{"compound": "Hg3Zn3Se5Te", "space_group": "P3m1, #156", "method": "r²SCAN", "bulk elastic modulus [GPa]": 53}
{"compound": "Au2InBi2", "space_group": "P2_1/m, #11", "system": "ε_biax = +0.8% in the (100) plane", "method": "PBEsol", "unit cell dimension a [Å]": 5.741, "b [Å]": 4.551, "unit-cell edge length c [Å]": 9.882, "density [g/cc]": 11.92, "avg. NN distance rNN [Å]": 2.828, "shortest bond length from Au to its first coordination sphere [Å]": 2.779}
{"compound": "tetragonal SrZrO3", "method": "LDA", "volume per atom [Å³/atom]": 13.4, "experiment": "SrZrO3 (Pnma): volume = 13.79 Å³/atom (diffraction)"}
{"compound": "Ag2ZnSnSTe3", "space_group": "Cm", "system": "+2% biaxial strain in the (001) plane, other dimensions held", "method": "HSE06", "calculated band gap [eV]": 0.39}
{"compound": "Y3Pd3Al2Cd", "space_group": "Amm2, #38", "method": "PET-OMat-S (machine-learned potential)", "remark": "without LO-TO splitting", "highest Γ-point phonon frequency [cm-1]": 258}
{"compound": "PbZrP2O8", "space_group": "C2/m, #12", "method": "r²SCAN", "ΔEf [eV atom⁻¹]": -2.71}
{"compound": "vacancy-ordered double perovskite Rb2SeBr6", "system": "under an applied pressure of 2 GPa", "method": "PET-OMAD-S (machine-learned potential)", "volume per atom [Å³/atom]": 28.7}
{"compound": "WRu2Zn", "space_group": "P4/mmm, #123", "method": "PBEsol+DMFT", "max. long-lived d moment (PM state) [μ_B]": 0.000, "largest instantaneous d-shell moment m_inst [μ_B]": 1.476, "quasiparticle mass enhancement": 1.089}
{"compound": "PdAuSb2", "space_group": "P-3m1", "system": "at 2 GPa", "method": "PBEsol", "volume per atom [Å³/atom]": 21.3}
{"compound": "RhCo5", "space_group": "P-62m, #189", "method": "PBEsol", "ΔEf [eV atom⁻¹]": 0.03}
{"compound": "CS2", "space_group": "Pbcn, #60", "method": "PBEsol", "remark": "doubtful: it includes the strain energy of another functional's geometry", "ΔEf [eV atom⁻¹]": 0.37}
{"compound": "A15 Nb3Si", "space_group": "Pm-3n", "system": "+2.4% biaxial strain in the (111) plane", "method": "vdW-DF2", "reflectance R at λ = 589 nm [%]": 59.62, "index of refraction at 589 nm": 3.899, "589 nm extinction coefficient": 3.824, "index of refraction at 193 nm": 1.861, "193 nm extinction coefficient": 2.881}
{"compound": "trirutile Ta2VO6", "system": "+3% biaxial (001) strain at constant perpendicular cell length", "method": "PBEsol+DMFT", "remark": "not the ground state", "max. long-lived d moment (PM state) [μ_B]": 2.911, "largest instantaneous d-shell moment m_inst [μ_B]": 3.002}
{"compound": "YC", "space_group": "Cmcm", "method": "r²SCAN", "DOS within ~0.2 eV of EF [states/eV per atom]": 0.405, "mean magnitude of the group velocity on the Fermi surface [10⁵ m/s]": 5.041}
{"compound": "B7NP6", "space_group": "I-4m2, #119", "system": "ε_biax = -1.5% in the (001) plane", "method": "PBEsol", "electron band mass [m0]": 0.31}
{"compound": "ordered Cd0.75Hg0.25S", "space_group": "R3m, #160", "system": "+3% biaxial (11-20) strain at constant perpendicular cell length", "method": "r²SCAN", "remark": "doubtful: two programs disagree under PBEsol", "E_strain [meV/atom]": 17.13}